When trigonal SrGaGeH (#156) (+1.5% biaxial strain in (0001), no Poisson relaxation) is calculated with DFT (PBEsol), the ΔE vs. the undeformed cell is 4.021 meV per atom and the average in-plane stress (σxx + σyy)/2 (tensile > 0) is 2.380 GPa.

When OsS2 (P42/mnm) is calculated with DFT (PBEsol), the V/N is 17.1 Å³/atom. When OsS2 (Pa-3) is measured, the volume is 14.79 Å³/atom (diffraction).

When chalcopyrite-type NaPN2 (+4.5% biaxial strain in (001), no Poisson relaxation) is calculated with HSE06@PBE, the calculated E_gap is 5.60 eV.

We ran CHGNet 0.3.0 (machine-learned potential) on delta-WC ((10-10) biaxial strain, ε = +0.75%) (remark: without LO-TO splitting) and found that its ω_max(Γ) is 410 cm-1.

When Mo2CSi (Pmm2) is calculated with MACE-MPA-0 (machine-learned potential) (remark: doubtful: it relaxed to a cell whose proportions differ from the given one's by over 8%), the Hill shear modulus is 58.57 GPa, the VRH Young's modulus is 158.9 GPa, the Hill-averaged Poisson ratio is 0.357, the speed of sound (longitudinal, polycrystalline) is 6.014 km s⁻¹, the transverse wave speed cT in a polycrystalline solid is 2.837 km s⁻¹ and the Debye characteristic temperature from elastic data is 401.9 K.

When cubic Li (#225) is calculated with DFT (PBEsol), the unit-cell edge length a is 4.309 Å, the theoretical density is 0.576 g/cm³, the mean distance to the closest neighbouring atom is 3.047 Å and the average distance from Li to its 12 nearest neighbors is 3.047 Å. Experiment gives Li (Fm-3m) a = 4.41 Å (polycrystal, 77 K, X-ray diffraction) and a density of 0.5445 g/cm³ (ccp, 78 K).

When tetragonal ordered Mg0.5Hg0.5S (#115) (-1% [001] uniaxial strain) is calculated with PBE0, the calculated direct gap Eg,dir is 2.861 eV.

We ran WC on orthorhombic NaLi5S3 (#44) (remark: doubtful: it includes the strain energy of another functional's geometry) and found that its mixing enthalpy with respect to Fm-3m Li2S and Fm-3m Na2S is 35.19 meV per atom.